Calculated properties

tetragonal Cu₃Ga₂Al₂ (P4/mmm, tetragonal)
functional: DFT (r2SCAN)
net magnetization: 0.0 μ_B/atom

cubic perovskite NaTaO₃
functional: DFT (r2SCAN)
E_f: -2.9 eV per atom
measured: NaTaO3 (orthorhombic perovskite, Pnma): formation enthalpy -2.856 eV/atom (powder, 298 K, oxide melt solution calorimetry with thermochemical cycle)

monoclinic CsInSb (C2/m, monoclinic)
functional: r²SCAN+rVV10
volume: 41 Å3/atom

tetragonal LaRuOsSi₂ (I4̄m2, tetragonal)
functional: r²SCAN, Reuss's bound at 300 K
Reuss bulk modulus KR at 300 K (r2SCAN): 121.0 GPa

tetragonal TiAu (P4/nmm, tetragonal)
functional: DFT (r2SCAN)
volume: 17 Å3/atom
measured: TiAu (Pm-3m): volume 17.23 Å³/atom (diffraction)

ReIr (Pmma)
functional: DFT (r2SCAN)
mass per unit volume: 22.00 g cm⁻³
energy relative to competing phases: -70 meV per atom
cohesive energy per atom: 7.56 eV per atom
total density of states (TDOS) at EF: 0.45 per eV per atom

monoclinic BiIn₂O₃F₃ (P2₁/c, monoclinic)
functional: G0W0@r²SCAN (with r²SCAN's spin-orbit coupling added)
calculated G0W0+SOC direct band gap: 4.14 eV
smallest vertical gap minus band gap by single-shot GW including spin-orbit effects: 0.05 eV

Lu2ZrN2 (P-3m1), (0001) surface
functional: r²SCAN+rVV10
surface formation energy: 1.5 J/m^2

monoclinic Ag₆NbP₅N₁₂ (Pc, monoclinic)
functional: r²SCANh
net magnetization: 0.0 μ_B/atom

(101̄)-oriented monoclinic Cr₂TiO₅ surface (C2/c, monoclinic)
functional: learned potential, on a structure that it relaxed and DFT didn't
MLIP adsorption energy of N (MLIP-relaxed structure, no DFT relaxation): 2.39 eV

cubic CaCdIn₄Se₄S₄ (F4̄3m, cubic)
functional: r²SCAN+rVV10
mass per unit volume: 4.90 g cm⁻³
cohesive energy per atom: 3.55 eV per atom

(001)-oriented tetragonal MgPd₅Te surface (P4/mmm, tetragonal)
functional: DFT (PBEsol)
surface formation energy: 1.2 J/m^2

tetragonal AgCu₄O₅ (I4/m, tetragonal)
functional: r²SCAN+rVV10
E_f: -0.5 eV per atom

orthorhombic Al (Immm, orthorhombic)
functional: DFT (r2SCAN)
mass per unit volume: 2.61 g cm⁻³
energy relative to competing phases: 51 meV per atom
cohesive energy per atom: 3.54 eV per atom
total density of states (TDOS) at EF: 0.35 per eV per atom
measured: Al (Fm-3m): cohesive energy 326.4 kJ/mol (enthalpy of atomisation); Al (fcc, Fm-3m): density 2.7 g/cm³

tetragonal NaTa₁₂Nb₄W₅TeSe (P4mm, tetragonal)
functional: DFT (r2SCAN)
compression modulus: 151 GPa

trigonal Hf₃Zr₆Pb₂C₆ (P3̄1m, trigonal)
functional: DFT (r2SCAN)
net magnetization: 0.0 μ_B/atom

tetragonal Be₃WN₄ (I4̄2m, tetragonal)
functional: r²SCAN+rVV10
volume: 9 Å3/atom

orthorhombic ScMnB₂ (Pnma, orthorhombic)
functional: DFT (r2SCAN)
compression modulus: 151 GPa

tetragonal Be₅CN₂ (I4̄m2, tetragonal), neutral point defect Vac_N
functional: DFT (r2SCAN)
total magnetic moment change ΔM upon vacancy formation: 1 Bohr magnetons

tetragonal Ti₂MnCu₂Hg₂ (I4/mmm, tetragonal)
functional: DFT (r2SCAN)
mass per unit volume: 10.41 g cm⁻³
energy relative to competing phases: 94 meV per atom
cohesive energy per atom: 3.08 eV per atom
total density of states (TDOS) at EF: 0.40 per eV per atom

monoclinic KNbO₃ (P2/c, monoclinic)
functional: hybrid DFT (HSE06)
calculated energy gap: 5.2 eV

LiTa3Os4 (I41/amd)
functional: DFT (r2SCAN)
G: 138 GPa
Young's modulus of elasticity: 354 GPa

monoclinic SbAsS₃ (P2₁/c, monoclinic)
functional: r²SCAN+rVV10
E_f: -0.2 eV per atom

Ba2HfTaO6 (P63/mmc), (11-20) surface
functional: DFT (r2SCAN)
remark: may be polar
surface formation energy: 2.8 J/m^2

PrOsSi (I41md)
functional: DFT (r2SCAN)
G: 23 GPa
Young's modulus of elasticity: 66 GPa

cubic spinel CdCr₂O₄
functional: DFT (r2SCAN)
E_f: -2.1 eV per atom

hexagonal ThNiGe (P6₃/mmc, hexagonal)
functional: DFT (r2SCAN)
G: 43 GPa
Young's modulus of elasticity: 116 GPa

tetragonal IrTaO₄ (P4̄2₁m, tetragonal)
functional: DFT (r2SCAN)
volume: 11 Å3/atom

orthorhombic TlMoReO₇ (Cmc2₁, orthorhombic)
functional: r²SCAN+U+rVV10
calculated minimum direct band gap: 2.72 eV

tetragonal HfGe₂O₆ (P4₂/mnm, tetragonal)
functional: DFT (r2SCAN)
E_f: -2.4 eV per atom

ZrVGe (I4/mmm)
functional: DFT (r2SCAN)
E_f: -0.8 eV per atom

tetragonal BaAgTeF (P4/nmm, tetragonal)
functional: HSE06 with spin-orbit coupling where it matters, at 300 K
HSE06 density-of-states hole mass mdh: 1.05 m_0